First-principles data

At the GGA-PBEsol level, trigonal SiGe [P-3m1, No. 164] (+2.4% biaxial strain parallel to (0001)) shows an elastic strain energy of 14.44 meV atom⁻¹ and a direction-averaged in-plane stress σ<sub>ip</sub> (positive for tension) of 4.277 GPa.

According to HSE06@PBE, HfZrSn2S8 [P3m1] (+0.8% biaxial strain in the (0001) plane) has a calculated lowest direct bandgap of 2.587 eV.

Measurements on Ti5Ge3 (P63/mcm) find a volume of 16.06 Å³/atom (diffraction). According to PET-OMAD-S (machine-learned potential), hexagonal Ti<sub>5</sub>Ge<sub>3</sub> [P6<sub>3</sub>/mcm, No. 193] has a mean atomic volume of 16 Å³/atom.

At the PBE+D3(BJ) level, trigonal Ga<sub>3</sub>InSe<sub>4</sub> [P3m1, No. 156] (under uniaxial strain of +1.5% in the [11-20] direction) shows a unit cell dimension a of 3.840 Å, a unit-cell edge length c of 16.00 Å, a mass density of 5.152 g/cm^3, an average nearest-neighbour interatomic distance of 2.517 Å, a shortest Se–neighbor distance in the first coordination shell of 2.496 Å and a distance from selenium to the furthest atom in its first coordination sphere of 2.621 Å.

According to GGA-PBE, AlV<sub>4</sub>C<sub>3</sub> MAX phase has a mean atomic volume of 11 Å³/atom.

According to GGA-PBEsol, zinc-blende AlP (+1% biaxial strain parallel to (110)) has a mean atomic volume of 21 Å³/atom.

At the PET-OMat-S (machine-learned potential) level, tetragonal Pd<sub>2</sub>EuGe<sub>2</sub> [P4/nmm, No. 129] (+1.5% biaxial strain parallel to (110)) shows an elastic strain energy of 2.648 meV atom⁻¹ and a direction-averaged in-plane stress σ<sub>ip</sub> (positive for tension) of 1.454 GPa.

In the lab, SrO (phase not stated) shows a smallest direct gap of 5.79 eV (2 K, at X). At the PBE0@PBE level, hexagonal SrO [P6<sub>3</sub>/mmc, No. 194] (initial space group P63/mmc) shows a calculated lowest direct bandgap of 5.492 eV.

According to GGA-PBE, orthorhombic Cd3SSeTe [Imm2] (+2% biaxial strain in the (001) plane, other dimensions held) has an average nearest-neighbour interatomic distance of 2.709 Å, a shortest Te–neighbor distance in the first coordination shell of 2.860 Å and a distance from tellurium to the furthest atom in its first coordination sphere of 2.861 Å.

At the GGA-PBEsol level, rhombohedral ZnMgO<sub>2</sub> [R-3m, No. 166] shows a G<sub>H</sub> of 85.97 GPa, a Young's modulus E in the Hill approximation of 221.3 GPa and a total energy with respect to the Pmn21 structure of -2.07 meV atom⁻¹.

At the GGA-PBEsol level, hexagonal NbZrN<sub>2</sub> [P-6m2, No. 187] ((0001)-plane biaxial strain: +1%, cell clamped out of plane) shows an average nearest-neighbour interatomic distance of 2.229 Å, a shortest Zr–neighbor distance in the first coordination shell of 2.284 Å and a distance from zirconium to the furthest atom in its first coordination sphere of 2.284 Å.

At the GGA-PBEsol level, tetragonal HfSrSb<sub>2</sub>Te<sub>2</sub> [P4mm, No. 99] ((100)-plane biaxial strain: -2.25%, cell clamped out of plane) shows a lowest optical-branch frequency at the BZ center (negative for an imaginary mode) of 51.57 cm^-1.